{"compound": "CsAlGeS₄", "space_group": "I222", "method": "PBEsol", "density ρ [g/cc]": 2.81}
{"compound": "MgSnP₂", "space_group": "I-42d", "method": "r²SCAN", "ion-clamped dielectric constant (r²SCAN)": 8.10}
{"compound": "Li2IrGa3", "space_group": "P-3m1", "method": "PBEsol with the coupling to phonons", "Sommerfeld coefficient [mJ/(mol K²)]": 8.12}
{"compound": "Tl₃OBr", "space_group": "Pmma", "method": "HSE06", "computed minimum direct energy gap [eV]": 1.04, "bandgap calculated with spin–orbit coupling (SOC) [eV]": 0.94}
{"compound": "Cu₃Tl₂Al₈Pb₂", "space_group": "I4/mmm", "method": "r²SCAN", "density ρ [g/cc]": 6.61, "E_hull (compound itself excluded from the hull) [meV/atom]": 55, "cohesive energy per atom [eV per atom]": 3.43, "N(EF) [per eV per atom]": 0.34}
{"compound": "LiRhIn2", "space_group": "Fm-3m", "method": "isotropic Eliashberg theory in PBEsol", "superconducting Tc within the isotropic approximation to Eliashberg theory [K]": 0.0}
{"compound": "HfReBeB", "space_group": "Amm2", "method": "r²SCAN", "density ρ [g/cc]": 13.67, "cohesive energy per atom [eV per atom]": 6.58, "N(EF) [per eV per atom]": 0.094}
{"compound": "cubic potassium cadmium fluoride", "space_group": "Pm-3m", "method": "vdW-DF3-opt2", "density ρ [g/cc]": 4.07, "E_hull (compound itself excluded from the hull) [meV/atom]": 35}
{"compound": "YPd₂Zn₃", "space_group": "P6/mmm", "method": "r²SCAN", "highest zone-centre vibrational wavenumber excluding the longitudinal-optical (LO) shift [1/cm]": 249, "wavenumber of the softest optical phonon [1/cm]": 78, "frequency of Y vibrating in phase with its periodic images [1/cm]": 117}
{"compound": "Na₂CdPb", "space_group": "F-43m", "method": "r²SCAN", "fraction of incident solar radiation absorbed by a flat surface [%]": 44, "−ε1/ε2 at 555 nm": 0.28, "555 nm reflectivity [%]": 71, "daylight transmittance at a film thickness of 10 nm [%]": 10, "difference in reflectivity between polarization directions at a wavelength of 555 nm [points]": 0, "intermediate principal plasma energy normalized to the largest": 1}
{"compound": "PaRuSn", "space_group": "Pnma", "method": "r²SCAN", "density ρ [g/cc]": 11.29, "cohesive energy per atom [eV per atom]": 5.85, "N(EF) [per eV per atom]": 0.891}
{"compound": "LuScAl₂O₆", "space_group": "P-3m1", "method": "r²SCAN", "ion-clamped dielectric constant (r²SCAN)": 3.70}
{"compound": "NaAg₂SbO₄", "space_group": "P2/c", "system": "temperature: 300", "method": "r²SCAN", "four-phonon contribution to the total scattering rate of heat-carrying phonons at room temperature (BTE, r2SCAN) [%]": 18, "r2SCAN BTE mean free path Λ50 at 50% thermal conductivity accumulation at room temperature [nm]": 2.5}
{"compound": "BaAl₂S₄ (barium thioaluminate)", "space_group": "Cccm", "method": "Slack's formula on r2SCAN's elastic constants", "lattice thermal conductivity estimated with the Slack equation at room temperature [W/m-K]": 2.6}
{"compound": "BaCu₂SnSe₄ (CBTSe)", "space_group": "Ama2", "system": "treated as non-magnetic", "method": "r²SCAN", "V/N [Å³/atom]": 26.7, "experiment": "BaCu2SnSe4 (Ama2): volume 26.37 Å³/atom (298 K, diffraction)"}
{"compound": "Cs₃Bi₂Br₉ (cesium bismuth bromide)", "space_group": "P-3m1", "method": "HSE06+D3", "V/N [Å³/atom]": 37.2, "experiment": "volume 38.79 Å³/atom (diffraction)"}
{"compound": "MoO₃·H₂O", "space_group": "Cmc2₁", "method": "r2SCAN+D4, at 0 K, by one route", "spontaneous polarization Ps [μC/cm²]": 37.3}
{"compound": "LaZn2", "space_group": "Imma", "method": "r²SCAN", "majority-minus-minority spin polarisation of the current [%]": 0.0, "ħω_p (minimum over directions) [eV]": 3.52, "ħω_p (largest principal component) [eV]": 3.63, "resistivity × mean free path (ρλ) [10⁻¹⁶ Ω m²]": 14.4, "(ρλ)_min (best transport axis) [10⁻¹⁶ Ω m²]": 13.3, "ρ × λ (worst-case axis) [10⁻¹⁶ Ω m²]": 15.8}
{"compound": "BaCoGe₂O₆", "space_group": "Pmmm", "method": "r2SCAN+U", "density ρ [g/cc]": 6.19, "E_hull (compound itself excluded from the hull) [meV/atom]": 324, "N(EF) [per eV per atom]": 0.04}
{"compound": "Na₅(HPO₄)(PO₄)", "space_group": "Cm", "method": "r²SCAN", "density ρ [g/cc]": 2.51, "E_hull (compound itself excluded from the hull) [meV/atom]": 35, "cohesive energy per atom [eV per atom]": 4.56}
{"compound": "Cu₄TiS₄", "space_group": "I-42m", "method": "Boltzmann equation in r2SCAN", "fraction of the phonon thermal conductivity carried by interband tunneling at room temperature (r2SCAN BTE) [%]": 4, "average lattice thermal conductivity at room temperature (r2SCAN) [W/m-K]": 3.7, "r2SCAN Boltzmann-transport lattice thermal conductivity anisotropy (highest/lowest direction) at room temperature": 1.32, "worst-direction phonon thermal conductivity kph at room temperature (Boltzmann transport, r2SCAN) [W/m-K]": 3.02, "mean phonon Γ/ω at room temperature (r2SCAN BTE) [%]": 3.2}
{"compound": "AgScS₂", "space_group": "R3m", "method": "DD-r2SCANH with spin-orbit coupling", "computed E_gap [eV]": 2.29}
{"compound": "Ta2TcSbS6", "space_group": "C2/m", "method": "optB86b-vdW", "density ρ [g/cc]": 6.41, "E_hull (compound itself excluded from the hull) [meV/atom]": -8, "N(EF) [per eV per atom]": 0.01}
{"compound": "NaB3O5", "space_group": "Cm", "method": "r2SCAN+rVV10", "V/N [Å³/atom]": 12.9, "experiment": "NaB3O5 (P21/c): volume 11.12 Å³/atom (diffraction)"}
{"compound": "ScZr₃Ni₂", "space_group": "Fmm2", "method": "r²SCAN", "V/N [Å³/atom]": 18.3}
{"compound": "C54 titanium disilicide", "method": "PBEsol", "computed E_gap [eV]": 0.00, "experiment": "band gap 0 eV (a metal, no gap)"}
{"compound": "Hf₃Ta₃CoTe₂", "space_group": "P-62m", "method": "r2SCAN+rVV10", "majority-minus-minority spin polarisation of the current [%]": 0.0, "rms Fermi velocity [10⁵ m/s]": 2.60, "ħω_p (minimum over directions) [eV]": 2.19, "resistivity × mean free path (ρλ) [10⁻¹⁶ Ω m²]": 19.1, "(ρλ)_min (best transport axis) [10⁻¹⁶ Ω m²]": 12.2, "ρ × λ (worst-case axis) [10⁻¹⁶ Ω m²]": 26.6}
{"compound": "LiCoNbSe₄", "space_group": "P3m1", "method": "PBEsol", "electron-phonon-coupling-weighted log-average phonon energy [meV]": 10.6, "London penetration depth λL in the clean limit [nm]": 124, "ξ_clean [nm]": 30, "superconducting gap anisotropy on the Fermi surface [%]": 133, "λ × mean-squared phonon energy [meV²]": 210}
{"compound": "Y₃BCF", "space_group": "P-3m1", "method": "r²SCAN", "V/N [Å³/atom]": 17.9}
{"compound": "NdScO3", "space_group": "Pnma", "method": "r²SCAN", "density ρ [g/cc]": 6.07, "E_hull (compound itself excluded from the hull) [meV/atom]": -47, "experiment": "density 6.122 g/cm³ (perovskite, from unit-cell volume)"}
{"compound": "PbBi2S4", "space_group": "R-3m", "method": "r2SCAN+rVV10", "low-frequency dielectric constant": 65.3}
{"compound": "NbCoP", "space_group": "Pnma", "method": "PBEsol", "ΔEf [eV per atom]": -1.02}